SevenNet-l3i5 (machine-learned potential) predicts that ordered W$_{0.5}$Mo$_{0.5}$N (space group Pmma) has a bulk modulus B$_{0}$ of 348 GPa.
PBE gives ordered Sc$_{0.5}$In$_{0.5}$N (space group P4/mmm) a bulk modulus B$_{0}$ of 177 GPa.
PBE gives NiPtF$_{6}$ (space group R$\bar{3}$) a bulk modulus B$_{0}$ of 41 GPa.
PET-OMat-S (machine-learned potential) gives Ge$_{5}$C$_{3}$ (space group P$\bar{4}$3m) a bulk modulus B$_{0}$ of 125 GPa.
LDA predicts that wurtzite BeSe has a bulk modulus B$_{0}$ of 85 GPa. Measurements on BeSe (F-43m) find a bulk modulus of 92.2 GPa.
r²SCAN gives Ga4P2AsSb (space group Amm2) a bulk modulus B$_{0}$ of 72 GPa.
MACE-MPA-0 (machine-learned potential) predicts that PtNiGeSi (space group Pmn2$_{1}$) has a bulk modulus B$_{0}$ of 150 GPa.
PET-OMAD-S (machine-learned potential) predicts that Y$_{2}$GaSn$_{2}$As (space group Amm2) has a bulk modulus B$_{0}$ of 69 GPa.
PET-MAD-S 1.6 (machine-learned potential) predicts that Ba2TiO4 (space group I4/mmm) has a bulk modulus B$_{0}$ of 111 GPa.
PBEsol predicts that Li$_{2}$PdH$_{4}$ (space group I4/mmm) has a bulk modulus B$_{0}$ of 33 GPa.
PBEsol gives Ac2ZnSn (space group Fm-3m) a bulk modulus B$_{0}$ of 49 GPa.
LDA gives ordered Mg$_{0.5}$Hg$_{0.5}$S (space group R3m) a bulk modulus B$_{0}$ of 63 GPa.
PET-MAD-S 1.6 (machine-learned potential) gives Zr$_{3}$CN (space group R$\bar{3}$) a bulk modulus B$_{0}$ of 167 GPa.
LAK predicts that Ca$_{2}$TiSnO$_{6}$ (space group Fm$\bar{3}$m) (remark: doubtful: the cell is unstable against strain in DFT) has a bulk modulus B$_{0}$ of 181 GPa.
PET-OMat-S (machine-learned potential) gives LaBi$_{2}$ScO$_{6}$ (space group R3) a bulk modulus B$_{0}$ of 78 GPa.
PET-OMat-S (machine-learned potential) gives BAlP$_{2}$ (space group P3m1) a bulk modulus B$_{0}$ of 101 GPa.
PET-OMat-S (machine-learned potential) predicts that Mn$_{3}$Pd (space group Pmm2) has a bulk modulus B$_{0}$ of 84 GPa.
PET-OMAD-S (machine-learned potential) predicts that In3GaSb4 (space group R3m) has a bulk modulus B$_{0}$ of 42 GPa.
PET-OMAD-S (machine-learned potential) predicts that Al4P2NSb (space group Pmm2) has a bulk modulus B$_{0}$ of 85 GPa.
r2SCAN+rVV10 gives cubic CrN (remark: not the ground state; doubtful) a bulk modulus B$_{0}$ of 258 GPa. Experiment gives it a bulk modulus of 257 GPa (powder, 300 K, synchrotron X-ray diffraction in a large-volume press).
PBEsol gives Zr3Al (space group Pm-3n) a bulk modulus B$_{0}$ of 106 GPa.
PBEsol gives Sc$_{5}$AlN$_{6}$ (space group P31m) a bulk modulus B$_{0}$ of 171 GPa.
PET-MAD-S 1.6 (machine-learned potential) gives HfWCN (space group P4/mmm) a bulk modulus B$_{0}$ of 268 GPa.
MACE-MPA-0 (machine-learned potential) predicts that Cr$_{3}$VSi$_{4}$ (space group R3) has a bulk modulus B$_{0}$ of 174 GPa.
r²SCAN gives LuH$_{2}$ (space group Fm$\bar{3}$m) (using the LaH$_{2}$ cell parameters) a bulk modulus B$_{0}$ of 13 GPa.
PET-OMat-S (machine-learned potential) predicts that SrMg2Bi2 (space group P-3m1) has a bulk modulus B$_{0}$ of 31 GPa.
PET-OMAD-S (machine-learned potential) gives CdSe (space group F$\bar{4}$3m) (using the CdS cell parameters) a bulk modulus B$_{0}$ of 92 GPa. When unstrained CdSe (P63mc) is measured, the bulk modulus is 53.2 GPa (ultrasonics).
PET-MAD-S 1.6 (machine-learned potential) predicts that TiVGe$_{2}$Si$_{2}$ (space group F222) has a bulk modulus B$_{0}$ of 138 GPa.
MACE-MPA-0 (machine-learned potential) gives fluorite CdF$_{2}$ a bulk modulus B$_{0}$ of 87 GPa. As measured, it has a bulk modulus of 100.53 GPa (fluorite, 295 K, isothermal, ultrasonic pulse).
r²SCAN predicts that K$_{2}$TaBiO$_{6}$ (space group Fm$\bar{3}$m) has a bulk modulus B$_{0}$ of 161 GPa.
PET-MAD-S 1.6 (machine-learned potential) predicts that Sn$_{2}$GeS$_{3}$ (space group P$\bar{3}$m1) has a bulk modulus B$_{0}$ of 56 GPa.
SevenNet-0 (machine-learned potential) gives HfNbO4 (space group No. 65) a bulk modulus B$_{0}$ of 207 GPa.